sulvanite Cu3NbTe4 (space group P-43m, No. 215)
functional: r2SCAN
calculated minimum vertical band gap: 1.553 eV

ScInN2 (space group P-4m2)
functional: HSE06
calculated minimum vertical band gap: 3.031 eV

antifluorite Be2C, at 10 GPa
functional: HSE06
calculated minimum vertical band gap: 5.260 eV

rhombohedral Zn2STe (space group R3m, No. 160), -0.5% uniaxial strain along [0001]
functional: PBEsol
calculated minimum vertical band gap: 0.270 eV

rhombohedral BeHgS2 (space group R3m, No. 160), +1.2% uniaxial strain along [0001]
functional: HSE06@PBE
calculated minimum vertical band gap: 1.752 eV

berndtite (SnS2) (space group P-3m1, No. 164)
functional: B3LYP
calculated minimum vertical band gap: 2.933 eV
expt.: smallest direct gap 2.88 eV (optical measurement)

rock-salt BaSe (space group Fm-3m), at 4 GPa
functional: GW (G₀W₀@PBE)
calculated minimum vertical band gap: 3.041 eV
expt.: BaSe (NaCl type, Fm-3m) at ambient pressure: smallest direct gap 3.66 eV (single crystal, 2 K, direct gap at X point)

layered hexagonal MgMoN2, at 8 GPa
functional: PBEsol
calculated minimum vertical band gap: 1.650 eV

rhombohedral CuScO2 (space group R-3m, No. 166), on the lattice of CuGaO2
functional: r2SCAN
calculated minimum vertical band gap: 2.146 eV
expt.: unstrained CuScO2 (3-layer polytype, R-3m): optical gap 3.88 eV (powder, UV-vis absorption spectra)

zinc-blende CdTe (space group F-43m), -1.5% biaxial strain in the (001) plane
functional: HSE06
calculated minimum vertical band gap: 1.590 eV
expt.: unstrained CdTe (cubic, F-43m): band gap 1.44 eV (direct)

CaAl2Si2-type BaMg2As2 (space group P-3m1, No. 164)
functional: GLLB-SC
calculated minimum vertical band gap: 2.910 eV

trigonal SrZn2P2 (space group P-3m1, No. 164)
functional: PBEsol
calculated minimum vertical band gap: 0.889 eV
expt.: smallest direct gap 1.89 eV (powder, diffuse reflectance)

tetragonal AlB2N2P (space group I-4m2, No. 119)
functional: HSE06@PBE
calculated minimum vertical band gap: 2.172 eV

rock-salt ScN (space group Fm-3m, No. 225), -2.4% biaxial strain in the (001) plane
functional: LAK
calculated minimum vertical band gap: 1.379 eV
expt.: unstrained ScN (rock-salt, Fm-3m): smallest direct gap 2.1 eV

rhombohedral LiHF2 (space group R-3m, No. 166)
functional: GW (G₀W₀@PBE)
calculated minimum vertical band gap: 12.71 eV

NaCl-type BaS, +1.6% biaxial strain in the (001) plane
functional: HSE06
calculated minimum vertical band gap: 3.302 eV
expt.: unstrained BaS (NaCl structure, Fm-3m): smallest direct gap 3.94 eV (2 K, at X)